Simulation summary

TiGa2 (Cmmm), -1.2% uniaxial strain along [010] by WC → density of states within about 0.2 eV of the Fermi energy 0.393 states/eV per atom
HgSb2SeSCl2 (Cm) by DFT (PBEsol) → V/N 27 Å3/atom
epsilon-iron monosilicide, -4.5% biaxial strain in the (110) plane by N12 → lowest photon energy hν with α ≥ 10 μm⁻¹ 0.245 eV, reflectance (589 nm) 48.16 %, refractive index n (λ = 589 nm) 3.872, imaginary part of the refractive index at 589 nm 2.479, refractive index n (λ = 193 nm) 2.840, imaginary part of the refractive index at 193 nm 2.380
perovskite cadmium titanium oxide (Pnma), -0.8% uniaxial strain along [001] by evGW0@r2SCAN → calculated energy band gap 3.8 eV; vs lab value: unstrained CdTiO3 (Pnma): band gap = 2.8 eV (powder, diffuse reflectance)
Pb3Si4C2Ge5 (R3m), on the lattice of Sn3Si4C2Ge5 by r2SCAN meta-GGA → average nearest-neighbor distance 2.274 angstrom
ordered Ge0.25Si0.75 (P-4m2) by r2SCAN meta-GGA → compression modulus 91 GPa
Sr2Pd4ZnGe3 (P-4m2), on the lattice of Sr2Pd4ZnSi3 by HSE06 hybrid DFT → density of states within about 0.2 eV of the Fermi energy 0.399 states/eV per atom
ZrZnPbAl (Pmmm), -0.8% biaxial strain in the (001) plane by DFT (PBEsol) (remark: doubtful) → mean Fermi speed 5.791 10⁵ m/s
In4Ga3P5Bi2 (R3m) by r2SCAN meta-GGA → formation energy 0.0 eV per atom
Co2Ni3Al3 (P4/mmm) by PET-OMat-S (machine-learned potential) → formation energy -0.4 eV per atom
PdNi5Te6Se2 (R3m), at 2 GPa by DFT (PBEsol) → V/N 20 Å3/atom
Hf5MoC6 (C2/m) by r2SCAN meta-GGA → mean bond length between the Mo site and its 6 nearest neighbours 2.256 angstrom
MnIr4CuGa2 (P4/mmm) by PET-OMat-S (machine-learned potential) (remark: not the ground state) → V/N 14 Å3/atom
trirutile-type magnesium ditantalate, -3% biaxial strain in the (001) plane by HSE06+BSE → binding energy of the lowest zero-momentum exciton 0.473 eV, index of refraction n at a wavelength of 589 nm accounting for electron-hole attraction 2.323; vs lab value: unstrained MgTa2O6 (P42/mnm): refractive index = 2.18 (along c, direct focusing in a polarizing microscope)
AuHg2AlS4 (I-42m) by DFT (PBEsol) → V/N 23 Å3/atom
Pb3Zn3S2Se4 (P3m1) by TASK (remark: doubtful) → reciprocal of the direction-averaged inverse hole effective mass 1.540 m_0
KAlSe2 (I4/mcm), -1.2% biaxial strain in the (001) plane by PBEsol+D3(BJ) → calculated minimum direct energy gap 3.098 eV
ZrSn3SSe7 (P3m1) by r2SCAN+D3(BJ) → CBM effective mass 0.50 m_0
ordered CaAuAs0.5Sb0.5 (P3m1), +3% biaxial strain in the (0001) plane by r2SCAN meta-GGA → (0001) out-of-plane strain -2.650 %
fcc copper, +1.5% uniaxial strain along [001] by EAM (force field) → energy relative to the unstrained structure 0.575 meV atom⁻¹, uniaxial stress (tension positive) 1.069 GPa
SrCa3Pt2Pd (R-3m), R-3m order with 25% unlike pairs by r2SCAN+SOC → density of states within about 0.4 eV of the Fermi energy 0.315 states/eV per atom
CaAuSb (P6_3mc), +1.6% biaxial strain in the (10-10) plane by r2SCAN meta-GGA → c 8.228 angstrom, ρ 7.696 g/cm^3, average nearest-neighbor distance 2.877 angstrom, shortest Au nearest-neighbour distance 2.712 angstrom, longest Au bond length in the first coordination shell 3.476 angstrom, (10-10) out-of-plane strain -1.048 %
In2Si5 (R-3m) by DFT (PBEsol) (remark: doubtful) → density of states within about 0.2 eV of the Fermi energy 0.364 states/eV per atom
Zn5HgS4Se2 (P3m1) by HSE06 hybrid DFT → V/N 22 Å3/atom
TiFeO3 (Pm-3m) by PBEsol+U → density of states within about 0.2 eV of the Fermi energy 1.062 states/eV per atom, spin polarization P close to the Fermi level 3.07 %, maximum spin magnetic moment on a single atom 3.752 Bohr magnetons; vs lab value: TiFeO3 (ilmenite, R-3): ordered moment = 4 μB (for Fe)
HfTi3V8N4 (I4mm) by r2SCAN meta-GGA → density of states within about 0.4 eV of the Fermi energy 0.781 states/eV per atom
OsRuRh8 (P2/m), -2% biaxial strain in the (100) plane by OFR2 (remark: doubtful: the average over energy may be far from the value at the Fermi level itself, and can even change the other way) → density of states within about 0.2 eV of the Fermi energy 1.134 states/eV per atom
Pt3CuNiAl3 (I4mm), +1% biaxial strain in the (100) plane by DFT (PBEsol) → density of states within about 0.4 eV of the Fermi energy 0.463 states/eV per atom, energy relative to the unstrained structure 1.874 meV atom⁻¹, average in-plane stress (tensile positive) 2.640 GPa
hexagonal Al4SiC4, at 3 GPa by PBEsol+D3(BJ) → CBM effective mass 0.32 m_0
NbW4CrN6 (P-6m2), spins alternating (10-10) planes by r2SCAN meta-GGA → density of states within about 0.4 eV of the Fermi energy 0.358 states/eV per atom, maximum spin magnetic moment on a single atom 3.114 Bohr magnetons
Mo3S4Se2 (Cm) by rev-vdW-DF2 → reciprocal of the direction-averaged inverse hole effective mass 0.826 m_0
CuIn2PtO6 (R3) by DFT (PBEsol) → V/N 12 Å3/atom